1. orthorhombic ordered LaSb0.2P0.8 [Immm, no. 71]: AM05 (remark: doubtful: it includes the strain energy of another functional's geometry) formation energy -1.43 eV/atom
2. Ti3NbPd2 [P4/mmm]: PBEsol+DMFT calculated band gap 0.00 eV
3. triclinic HgGaAlS3Se [P1, no. 1], -1% equibiaxial strain in (010): PBEsol static dielectric constant 11.3
4. tetragonal Nb2Ag [P4/nmm, no. 129]: MACE-MPA-0 (machine-learned potential) shear modulus (Hill average) 44.59 GPa, Young's modulus (Hill average) 119.3 GPa, elastic constant C11 191.2 GPa, elastic constant C12 117.9 GPa, elastic constant C13 91.23 GPa, elastic constant C33 144.2 GPa
5. Ba2Ga2TaNbO10 [P-1], +2.4% biaxial strain in the (001) plane, other dimensions held: r²SCAN lowest optical phonon at the zone centre (negative if imaginary) 63.74 cm⁻¹, mean electronic relative permittivity 4.172, long-wavelength refractive index (mean over directions) 2.043
6. InTaO4 [Cmmm], +4.5% shear strain between [010] and [100]: PBEsol lowest optical phonon at the zone centre (negative if imaginary) 39.33 cm⁻¹, mean electronic relative permittivity 5.067, long-wavelength refractive index (mean over directions) 2.251
7. SnSi3 [Pmmn], -2.25% biaxial strain in the (010) plane: HSE06 volume 22.6 Å³/atom
8. ZrTiSe3S3 [Pm]: SCAN+rVV10 (remark: doubtful) mean electron effective mass 0.48 m_e
9. SrTiCl6 [R-3m]: WC (remark: doubtful: it relaxed to a cell whose proportions differ from the given one's by over 8%) volume 38.9 Å³/atom
10. GaAlN2 [Pmmn], at 4 GPa: PBEsol volume 8.7 Å³/atom
11. RbLiSnCl6 [P312], +1.6% biaxial strain in the (0001) plane, other dimensions held: HSE06 calculated band gap 4.44 eV
12. monoclinic ordered La2S2Te0.5Se0.5 [C2/m, no. 12]: HISS calculated band gap 3.12 eV
13. trigonal SrMgNI [P-3m1, no. 164]: PBEsol mean electron effective mass 0.20 m_e
14. rhombohedral Y2SbSe [R-3m, no. 166]: LDA elastic constant C13 62.12 GPa, elastic constant C33 118.6 GPa, elastic constant C44 70.97 GPa, Poisson's ratio (Hill average) 0.256, longitudinal speed of sound in a polycrystal 4.764 km/s, transverse speed of sound in a polycrystal 2.730 km/s
15. monoclinic ordered Cs1.5Rb0.5PdTe2 [C2, no. 5], at a pressure of 1 GPa: revPBE0 calculated band gap 1.92 eV
16. vulcanite CuTe [Pmmn, no. 59], +1.5% equibiaxial strain in (001): r²SCAN+D3(BJ) energy relative to the unstrained cell 2.762 meV/atom, mean in-plane stress, positive in tension 1.212 GPa
17. L12 Fe3Ge: LDA density of states within about 0.2 eV of the Fermi level 1.080 states/eV per atom, mean Fermi velocity 1.896 10⁵ m/s, spin polarisation near the Fermi level -44.39 %, largest spin moment on one atom 1.924 μB; vs lab value: ordered moment = 2.2 μB (for Fe, magnetization and Mossbauer spectroscopy)
18. tetragonal ScAlIr2 [P4/mmm, no. 123]: PBEsol density 12.86 g/cm³, mean distance to the nearest neighbour 2.676 Å, mean distance from Sc to its 8 nearest neighbours 2.676 Å, mean distance from Al to its 8 nearest neighbours 2.676 Å
19. tetragonal Rb5AgO2Te [P4/mmm, no. 123]: r²SCAN+D4 (remark: doubtful) hole mass (harmonic mean over directions) 2.100 m_e
20. orthorhombic Ru4NiPdAl4 [Amm2, no. 38], -1.5% strain applied along the [001] axis: MACE-MPA-0 (machine-learned potential) lowest optical phonon at the zone centre (negative if imaginary) 29.78 cm⁻¹
21. tetragonal ScZrRh2 [P4/mmm, no. 123]: PBEsol density of states within about 0.2 eV of the Fermi level 0.762 states/eV per atom, Drude plasma energy (mean over directions) 5.537 eV, Drude plasma energy (in the basal plane) 5.336 eV, Drude plasma energy (along c) 5.919 eV, resistivity times mean free path, ρλ (mean over directions) 8.768 10⁻¹⁶ Ω m², resistivity times mean free path, ρλ (in the basal plane) 9.123 10⁻¹⁶ Ω m²
22. cubic TiGa3N4 [Pm-3m, no. 221]: r²SCAN density of states within about 0.4 eV of the Fermi level 0.271 states/eV per atom, shear modulus (Hill average) 119.3 GPa, Young's modulus (Hill average) 305.2 GPa, highest zone-centre vibration of the computed cell 574.4 cm⁻¹, energy of mixing from GaN and TiN in the Fm-3m structure 136.8 meV/atom, Poisson's ratio (Hill average) 0.279
23. hexagonal LiBeAs [P6_3mc, no. 186]: PBEsol elastic Debye temperature 566.2 K
24. rhombohedral Sb2Se2Te [R-3m, no. 166], -2% strain applied along the [0001] axis: r²SCAN+D3(BJ) volume 28.4 Å³/atom; vs lab value: unstrained Sb2Se2Te (R3m): volume = 28.79 Å³/atom (diffraction)